Computed values

Crystal & Symmetry & Functional & Remark & Result & experiment \\
\hline
PbLa2CoO6 & P21/c & r²SCAN & - & max. atomic moment 2.52 μ_B; magnetization 0.00 T; E(lowest non-FM order) − E(FM) -38 meV per magnetic atom & - \\
FeCl3 & Cm & r²SCAN+rVV10 & - & max. atomic moment 3.79 μ_B; magnetization 0.00 T; E(lowest non-FM order) − E(FM) -14 meV per magnetic atom & FeCl3 (rhombohedral): ordered moment 4.3 μB (for Fe, neutron diffraction) \\
CuMnSn & #129 & r²SCAN & - & max. atomic moment 4.04 μ_B; magnetization 0.91 T; magnitude of the spin polarisation P at the Fermi energy 13 %; E(lowest non-FM order) − E(FM) 39.5 meV per magnetic atom & - \\
CoNaS$_{2}$ & #33 & r²SCAN+rVV10 & - & max. atomic moment 1.85 μ_B; magnetization 0.00 T; magnitude of the spin polarisation P at the Fermi energy 0.0 %; E(lowest non-FM order) − E(FM) -92.4 meV per magnetic atom & - \\
Pb2CuTeO6 & I4/m & r²SCAN+rVV10 & - & max. atomic moment 0.67 μ_B; magnetization 0.00 T; E(lowest non-FM order) − E(FM) -4 meV per magnetic atom & - \\
Cu2MnO4 & Cmmm & r²SCAN & - & max. atomic moment 2.55 μ_B; magnetization 0.16 T; magnitude of the spin polarisation P at the Fermi energy 84 %; E(lowest non-FM order) − E(FM) 4 meV per magnetic atom & - \\
MnNi2Al3 & P-3m1 & r²SCAN & - & max. atomic moment 3.36 μ_B; magnetization 0.00 T; magnitude of the spin polarisation P at the Fermi energy 0.0 %; E(lowest non-FM order) − E(FM) -30 meV per magnetic atom & - \\
F$_{5}$FePd & #52 & r²SCAN & - & max. atomic moment 3.91 μ_B; magnetization 0.00 T & - \\
NaTcCl6 & R-3 & r²SCAN+rVV10 & - & max. atomic moment 1.52 μ_B; magnetization 0.12 T; magnitude of the spin polarisation P at the Fermi energy 100 %; E(lowest non-FM order) − E(FM) 26 meV per magnetic atom & - \\
CrMgO$_{4}$V & #74 & r²SCAN+U & - & max. atomic moment 2.44 μ_B; magnetization 0.16 T; E(lowest non-FM order) − E(FM) -33 meV per magnetic atom & - \\
CrCsF$_{6}$Ni & #74 & PBE & - & max. atomic moment 2.33 μ_B; magnetization 0.08 T; E(lowest non-FM order) − E(FM) -19 meV per magnetic atom & - \\
AlLa$_{2}$NiO$_{8}$Sr$_{2}$ & #65 & r²SCAN+U & - & max. atomic moment 0.93 μ_B; magnetization 0.00 T; E(lowest non-FM order) − E(FM) -0.9 meV per magnetic atom & - \\
Ti2S3 & Cmc21 & r²SCAN & the magnetic order is undecided & max. atomic moment 0.30 μ_B; magnetization 0.00 T; magnitude of the spin polarisation P at the Fermi energy 0.0 %; E(lowest non-FM order) − E(FM) -2 meV per magnetic atom & - \\
Ni$_{3}$Sr & #166 & r²SCAN & - & max. atomic moment 0.54 μ_B; magnetization 0.20 T; magnitude of the spin polarisation P at the Fermi energy 57 % & - \\
Cl$_{3}$TlV & #221 & HSE06 & - & max. atomic moment 2.51 μ_B; magnetization 0.00 T; E(lowest non-FM order) − E(FM) -46 meV per magnetic atom & - \\
KVOF3 & Cmc21 & r²SCAN & - & max. atomic moment 0.71 μ_B; magnetization 0.00 T; E(lowest non-FM order) − E(FM) -8 meV per magnetic atom & - \\
Be4CrF11 & Pmna & r²SCAN+U+rVV10 & the magnetic order is undecided & max. atomic moment 2.40 μ_B; magnetization 0.13 T & - \\
F$_{2}$K & #139 & r²SCAN & the magnetic order is undecided & max. atomic moment 0.48 μ_B; magnetization 0.24 T; E(lowest non-FM order) − E(FM) 0.0 meV per magnetic atom & - \\
magnetite (Fe$_{3}$O$_{4}$) & - & PBE & - & max. atomic moment 3.40 μ_B; magnetization 0.63 T; magnitude of the spin polarisation P at the Fermi energy 100 %; E(lowest non-FM order) − E(FM) -424 meV per magnetic atom & ordered moment 4 μB (powder, for Fe, 298 K, A (tetrahedral) site, room temperature uncertain), saturation magnetisation 0.6 T (spinel, 298 K) \\
Li2UF7 & R3m & r²SCAN & the magnetic order is undecided & max. atomic moment 0.86 μ_B; magnetization 0.06 T; E(lowest non-FM order) − E(FM) 0.0 meV per magnetic atom & - \\
AsMn$_{3}$Rh$_{4}$ & #166 & r²SCAN & - & max. atomic moment 4.00 μ_B; magnetization 1.46 T; magnitude of the spin polarisation P at the Fermi energy 86 %; E(lowest non-FM order) − E(FM) 41 meV per magnetic atom & - \\
CrO$_{6}$OsSr$_{2}$ & #124 & r²SCAN+U & - & max. atomic moment 2.30 μ_B; magnetization 0.00 T; E(lowest non-FM order) − E(FM) -244 meV per magnetic atom & CrO6OsSr2 (R-3): ordered moment 2.03 μB (for Cr, 2 K, neutron powder diffraction), saturation moment per atom 0.022 μB (polycrystal, 4.5 K, vibrating-sample magnetometry up to 35 T) \\
Fe$_{2}$MnSi & #123 & PBE & - & max. atomic moment 2.18 μ_B; magnetization 1.49 T; magnitude of the spin polarisation P at the Fermi energy 2 %; E(lowest non-FM order) − E(FM) 68 meV per magnetic atom & Fe2MnSi (L2_1, Fm-3m): saturation moment per atom 0.44 μB \\
Aurivillius phase Bi$_{2}$CoF$_{4}$O$_{2}$ & #139 & r²SCAN+U+rVV10 & - & max. atomic moment 2.57 μ_B; magnetization 0.00 T; E(lowest non-FM order) − E(FM) -52 meV per magnetic atom & Bi2CoF4O2 (n = 1 Aurivillius, orthorhombic P21ab, Pca21): ordered moment 2.5 μB (for Co, 5 K, neutron powder diffraction) \\
K2NiPdF6 & C2/m & r²SCAN+U & the magnetic order is undecided & max. atomic moment 1.69 μ_B; magnetization 0.08 T & - \\
rhombohedral LaNiO$_{3}$ & - & PBE & - & max. atomic moment 0.45 μ_B; magnetization 0.11 T; magnitude of the spin polarisation P at the Fermi energy 38 %; E(lowest non-FM order) − E(FM) 3 meV per magnetic atom & - \\
FeGeSr & #11 & r²SCAN & - & max. atomic moment 2.82 μ_B; magnetization 0.00 T; magnitude of the spin polarisation P at the Fermi energy 0.0 %; E(lowest non-FM order) − E(FM) -76 meV per magnetic atom & - \\
CeIrPtB & P3212 & PBE & - & max. atomic moment 0.48 μ_B; magnetization 0.09 T; magnitude of the spin polarisation P at the Fermi energy 79 %; E(lowest non-FM order) − E(FM) 3 meV per magnetic atom & - \\
F$_{2}$Ti & #136 & r²SCAN+U & the magnetic order is undecided & max. atomic moment 1.40 μ_B; magnetization 0.58 T & - \\
Gd$_{5}$KS$_{6}$ & #12 & r²SCAN & - & max. atomic moment 7.03 μ_B; magnetization 0.30 T; magnitude of the spin polarisation P at the Fermi energy 7 %; E(lowest non-FM order) − E(FM) -32 meV per magnetic atom & - \\
Ag$_{3}$CoF$_{6}$ & #14 & r²SCAN+U & - & max. atomic moment 3.08 μ_B; magnetization 0.00 T; E(lowest non-FM order) − E(FM) -4 meV per magnetic atom & - \\
F$_{4}$LaSr & #123 & r²SCAN & - & max. atomic moment 0.26 μ_B; magnetization 0.11 T; magnitude of the spin polarisation P at the Fermi energy 5 %; E(lowest non-FM order) − E(FM) 0.0 meV per magnetic atom & - \\